Calculations on the (11-20) surface of Sn2CGe (R3m) (7.8 Å film) with PBE+D3(BJ) (remark: doubtful: it includes the strain energy of another functional's geometry) yield a surface energy of 0.71 J/m². Calculations on a (010) slab of GeO$_{4}$Ti (Cmmm) (13.0 Å thin film) with PBE yield a mean distance to the nearest neighbour of 1.881 Å, a distance between the film's outermost nuclei of 12.51 Å and a shortest distance between two atoms of 1.814 Å. Calculations on Heusler Co$_{2}$SnV with PBEsol yield a volume of 13.1 Å³ per atom. In the lab, Co2SnV (Fm-3m) shows a volume of 13.46 Å³/atom (diffraction). With revPBE, we obtain for an atomically thin sheet of 1T-HfS$_{2}$ (layer count 2) an electron affinity of 5.05 eV.